Calculations on a neutral C vacancy (site 3 of 3) in Si7C3 in Cm (30-atom cell, Si-rich) with LAK (remark: doubtful: it includes the strain energy of another functional's geometry) yield a defect formation energy of -0.4 eV. Calculations on Pd in Fm-3m with DFT-r2SCAN yield a bulk modulus B0 of 188 GPa. In the lab, Pd (Fm-3m) shows a bulk modulus of 182 GPa (293 K). With DFT-PBEsol, we obtain for Ni4RhCoMg2C2 in No. 139 an average volume per atom of 11 Å3/atom. Calculations on In2SbBi in R3m with PET-MAD-S 1.6+D3(BJ) (machine-learned potential) yield an average volume per atom of 36 Å3/atom. Calculations on TiTaNbC3 in P3m1 with DFT-PBE yield a N(E) within ~0.4 eV of EF of 0.333 states/eV per atom. Calculations on Cu3AgPt in No. 160 with SevenNet-0 (machine-learned potential) yield a Voigt–Reuss–Hill shear modulus of 39.21 GPa, a Hill Young's modulus EH of 107.7 GPa, a single-crystal elastic constant C11 of 234.5 GPa, a single-crystal elastic constant C12 of 135.0 GPa, a single-crystal elastic constant C13 of 91.15 GPa and a single-crystal elastic constant C33 of 193.3 GPa. With HSE06@PBE, we obtain for the (110) surface of rutile GeO2 (12.5 Å thick layer) a calculated electronic band gap of 3.1 eV. As measured, bulk GeO2 (rutile, P42/mnm) has a band gap of 4.68 eV (10 K, optical absorption). With DFT-PBEsol, we obtain for Ni2Pt3Co in No. 123 a polycrystalline shear wave velocity of 2.611 km s⁻¹ and a θD^el of 370.9 K. Calculations on the (100) surface of PbAu2Ca2 in No. 127 (3.9 Å thick layer) with PET-OMAD-S (machine-learned potential) yield a surface energy σ of 0.8 J m⁻². Calculations on a 2D slab of BiSbTe3 in No. 160 (1 ML) with PBE+rVV10L yield an electron affinity (EA) of 4.4 eV. Calculations on a Re-on-Mo substitution (next to 6 S) in ordered MoS1.5Te0.5 in No. 156 (1/8 substitution) with r2SCAN+D3(BJ) yield a substitution energy E_sub of 1.9 eV. With DFT-PBEsol, we obtain for hcp Co in P63/mmc (remark: doubtful) a mean Fermi velocity ⟨vF⟩ of 3.611 10⁵ m/s. Calculations on ordered Hf0.5Ti0.25Zr0.25O2 in No. 111 with SevenNet-l3i5 (machine-learned potential) yield a ΔEf of -3.3 eV per atom. Calculations on orthorhombic NiGe with MACE-MPA-0 (machine-learned potential) yield an average volume per atom of 14 Å3/atom. Experiment gives it a volume of 13.40 Å³/atom (diffraction). Calculations on a (11-20) surface slab of Sn5Ba (around 8 angstroms thick, outermost tin swapped out for germanium) with DFT (LDA) yield a work function φ of 3.9 eV. With DFT-PBE, we obtain for the (110) surface of ZnZrHf in No. 107 (9.1 Å thick layer) (remark: doubtful: it includes the strain energy of another functional's geometry) a surface energy σ of 1.7 J m⁻². Calculations on diamond-cubic Ge with GFN1-xTB (tight binding) yield a N(E) within ~0.4 eV of EF of 0.056 states/eV per atom. Calculations on Bi7SbTe12 in No. 160 with PBE+D3(BJ) yield a ΔEf of -0.2 eV per atom. With DFT-PBE, we obtain for Nb2VTa3N6 in No. 157 an average volume per atom of 11 Å3/atom. With DFT-PBE, we obtain for Hf3Sb in No. 194 an average volume per atom of 22 Å3/atom. Calculations on a neutral Pd antisite on the Se site in PdSeS in No. 14 (24-atom cell, chemical potentials of the pure elements) with DFT (LDA) (remark: doubtful: it includes the strain energy of another functional's geometry) yield a defect formation energy of 1.8 eV. Calculations on Ta2NbC3 in Immm with PW91 yield a N(E) within ~0.4 eV of EF of 0.326 states/eV per atom. Calculations on a (001) surface slab of NiB (around 9 angstroms thick, outermost boron swapped out for phosphorus) with DFT-PBEsol yield a work function φ of 4.8 eV. With DFT-PBE, we obtain for the (010) surface of SnSi2CGe2 in Cm (7.4 Å film) an electron affinity (EA) of 4.3 eV. Calculations on ferroelectric NaNO2 with PBE0@PBE yield a calculated minimum direct band gap of 5.343 eV. In the lab, it shows an optical gap of 3.22 eV (77 K, optical absorption onset). With DFT-r2SCAN, we obtain for the (0001) surface of CdAg3 in No. 194 (7.2 Å thick layer) (remark: doubtful) a N(E) within ~0.2 eV of EF of 0.243 states/eV per atom. Calculations on the (11-20) surface of MnCdS2 in No. 160 (6.1 Å thick layer) with DFT-PBEsol (remark: not the ground state) yield a calculated electronic band gap of 0.3 eV. Experimentally, bulk Mn0.5Cd0.5S (alloy) has an optical gap of 2.24 eV (powder, direct-gap plot, (αhν)^2, diffuse reflectance Tauc plot). With HSE06@PBE, we obtain for a neutral P-on-Sb antisite in B2PSb in P3m1 (36-atom cell) a calculated largest spacing between adjacent energy levels near the Fermi level of 1.093 eV and a calculated ε(lowest unoccupied) − ε(highest occupied) of 1.093 eV. With DFT (LDA), we obtain for a neutral Ti antisite on the Zr site in ordered Zr0.25Ti0.75Si in No. 6 (32-atom cell, chemical potentials of the pure elements) (remark: doubtful: it includes the strain energy of another functional's geometry) a defect formation energy of 0.5 eV. Calculations on the (11-20) surface of ordered ZnSe0.5Te0.5 in No. 156 (4.1 Å thick layer) with DFT (LDA) yield an ionization potential (IP) of 5.9 eV. With HSE06@PBE, we obtain for PtHfS4 in No. 10 (remark: doubtful: the cell's symmetry or starting geometry may have kept it from a lower structure) a calculated electronic band gap of 1.3 eV. Calculations on the (110) surface of stishovite (SiO2) (14.8 Å thick layer) with DFT-PBEsol yield an ionization potential (IP) of 7.9 eV. Experiment gives SiO2 (amorphous) an ionisation energy of 9.4 eV.